Computed values

We ran r2SCAN meta-GGA on RhSc₃C₄ (C2/m) and found that its enthalpy of formation is -0.62 eV atom⁻¹.
When GeTe₂ (011̄1) (P3̄m1) is calculated with r2SCAN+rVV10, the work function is 4.91 eV.
When La3FeO6 (Cmc21) is calculated with derived from the RPA on the spins' coupling (on r2SCAN+U's orbitals) (remark: too small to rank the orders), the absolute RPA energy difference between the ferromagnetic state and the lowest-energy competing magnetic order is 0.2 meV per magnetic atom.
When Sr₆P₃N (R3̄) is calculated with r2SCAN meta-GGA, the K0 is 36 GPa.
When ordered Mg₇Ga₀.₅Al₀.₅ (P6̄m2) is calculated with r2SCAN meta-GGA, the enthalpy of formation is -0.01 eV atom⁻¹.
When LiCoPO₅H (P1̄) is calculated with r2SCAN meta-GGA, the total magnetic moment per atom is 0.00 μ_B/atom.
When Ni₅Fe₇ (113) (P4/mmm) is calculated with r2SCAN meta-GGA, the work function is 4.93 eV.
We ran G₀W₀@HSE06 on Ag₂RbCl₃ (Cmcm) and found that its min. Eg^dir (G0W0, HSE06 start) is 4.84 eV and its Eg^dir − Eg (HSE06+G0W0) is 0.00 eV.
When wurtzite CoO (P63mc) is calculated with r2SCAN+U+rVV10, the K0 is 148 GPa. Experimentally, CoO (Fm-3m) has a bulk modulus of 190.5 GPa (isothermal, XRD compression).
When sphalerite ZnSe is calculated with r2SCAN meta-GGA, the K0 is 65 GPa. When ZnSe (F-43m) is measured, the bulk modulus is 62.4 GPa.
When PaTlO₃ (Pm3̄m) is calculated with r2SCAN meta-GGA, the V/N is 16.8 A^3/atom.
We ran r2SCAN meta-GGA on Ga₂ZnSiAs₄ (I4̄2m) and found that its shear modulus G is 48 GPa and its elastic modulus is 119 GPa.
We ran r2SCAN meta-GGA on the (100) surface of ZrTi2Ni (Cmcm) (no spin) and found that its work function is 3.91 eV.
We ran r2SCAN meta-GGA on LiF (Fm3̄m) and found that its enthalpy of formation is -3.17 eV atom⁻¹. Measurements on it find a formation enthalpy of -147.45 kcal/mol (single crystal, 298.15 K).
We ran r2SCAN meta-GGA on Ag2SiS3 (P21/c) and found that its reaction energy for loss of solid sulfur is 0.53 eV per S atom and its relative mass loss Δm/m0 for the first S removal step is 9.4 %.
When ordered ScTe₀.₅S₀.₅ (R3m) is calculated with r2SCAN meta-GGA, the K0 is 86 GPa.
We ran PBEsol+DMFT at 600 K with J = 0.38 eV and a fixed double counting, paramagnetic on Ga₄ZnMn₅ (P4/mmm) (j: 0.38, double counting: fixed, bands: pbesol, kelvin: 600) and found that its paramagnetic DMFT band gap is 0.0 eV, its maximum persistent local magnetic moment along one axis in the paramagnetic state (DMFT) is 1.75 Bohr magnetons and its largest DMFT instantaneous local moment m_inst along the spin quantisation axis is 2.40 Bohr magnetons.
We ran r2SCAN meta-GGA on SnPtZr (P6̄2m) and found that its V/N is 19.9 A^3/atom.
We ran r2SCAN meta-GGA on TaTiSi (I4/mmm) and found that its maximum magnetic moment on an individual atom is 0.33 Bohr magnetons, its saturation magnetic polarisation Js is 0.00 T, its absolute DOS spin polarization at EF is 0.00 % and its energy by which FM order is favored over the best competing order is -8 meV per magnetic atom.
We ran r2SCAN+U on LiNbO3-type SnMnO₃ and found that its K0 is 180 GPa. In the lab, SnMnO3 (perovskite, Pnma) shows a bulk modulus of 196 GPa (powder, isothermal, high-pressure phase, extrapolated to zero pressure, K' assumed 4, diamond anvil cell XRD).
When Y12Co5Bi (Immm) is calculated with r2SCAN+DMFT at 600 K with a fixed double counting, the smaller of the magnetic-ion shares of the valence and conduction band edge states in DMFT, taken as 0 when no gap exists or a wide band sets it is 0.00 %.
We ran r2SCAN meta-GGA on Sr2Ir3O8 (C2/m) and found that its V/N is 14.0 A^3/atom.
When In₄Nd₃Li₂ (013) (Amm2) is calculated with r2SCAN meta-GGA, the surface energy γ is 0.98 J/m2.
When Ti₄ScN₅ (C2/m) is calculated with r2SCAN meta-GGA, the total magnetic moment per atom is 0.00 μ_B/atom.